Calculated properties

r2SCAN run on FeSiN2 (Pna2_1) finished: density = 4.49 g/cm³, energy above competing phases = 75 meV/atom, cohesive energy = 5.45 eV/atom
r2SCAN run on CaTh(PO4)2 (Pmmn) finished: calculated band gap = 5.61 eV
r2SCAN run on half-Heusler LuPtSb (F-43m) finished: magnetic moment = 0.00 μB per atom
r2SCAN run on Y2RuIr (Fm-3m) finished: magnetic moment = 0.00 μB per atom
r2SCAN+rVV10 run on Cs7CaTe5F23 (P-1) finished: bulk modulus = 22 GPa
HSE06 with spin-orbit coupling run on Bi4TeSe5 (P-3m1) finished: excess of the least direct gap over the band gap by HSE06 with spin-orbit coupling = 0.00 eV, narrowing of HSE06's band gap by spin-orbit coupling = 0.66 eV
RPBE run on UHfC2 (R-3m), (10-14) face finished: adsorption energy of whole N2 in RPBE = -0.35 eV
HSE06, as a correction to r2SCAN+rVV10 run on BePo (P6_3mc), (10-10) face finished: ionisation energy by HSE06 = 4.96 eV, electron affinity by HSE06 at the most stable face = 2.58 eV
a search for hops corrected in HSE06 (with a learned potential, which alone relaxed some or all structures) run on NaAcMnWO6 (Pc), ion: O, by: vacancy, directions: 1 (remark: here with no correction for the supercell's size) finished: migration barrier for O by vacancies along the easiest path, by HSE06 = 1.18 eV
a hybrid's calculation of manganese's light (HSE06 ΔSCF on r2SCAN+U's structure, scaled to measurement) run on LiZn2AlO4 (Pmn2_1) finished: energy of Mn²⁺'s emission = 2.35 eV
r2SCAN run on NiGaSn (F-43m) finished: volume = 17.2 Å³ per atom
r2SCAN run on Ni2Ir3Ga3 (P4/mmm) finished: magnetic moment = 0.00 μB per atom
r2SCAN+U run on La7BiNi8O16(O2)8 (P1) finished: magnetic moment = 0.00 μB per atom
r2SCAN run on TlBaF5 (R-3), Ag interstitial (remark: may include the filling of a band) finished: binding energy of one added Ag atom = 0.48 eV
r2SCAN run on Sc2Ru3RhAl4 (Amm2) finished: magnetic moment = 0.00 μB per atom
r2SCAN run on SrLa3V4O12 (Pm) finished: formation energy = -3.23 eV per atom
r2SCAN run on Ba3Rh2O9 (R-3c), (11-26) surface finished: surface energy = 0.62 J/m²
r2SCAN+rVV10 run on NaAl5Ge (P4/nmm) finished: bulk modulus = 62 GPa
r2SCAN run on Li2Ta5Os3Ir3Al2Sn3 (C2), (111) face (remark: may be polar) finished: surface energy = 2.13 J/m²
r2SCAN run on ScFeGa5 (P4/mmm) finished: largest atomic moment = 1.98 μB, magnetisation = 0.00 T, size of the spin polarisation at Fermi level = 0.00 %, lead of parallel spins over the best other order = -202 meV per magnetic atom
vdW-DF-cx run on BaPb2O3 (P-3) finished: magnetic moment = 0.00 μB per atom
HSE06 run on ZnGa2GeAs4 (I-42m) finished: formation energy = -0.34 eV per atom
r2SCAN run on Li2Ni2B (Pbam) finished: energy above competing phases = 11 meV/atom, states at Fermi level = 0.22 per eV per atom
r2SCAN run on Ni20Ga3B6 (Fm-3m), (311) face, non-spin-polarized finished: surface energy = 2.50 J/m²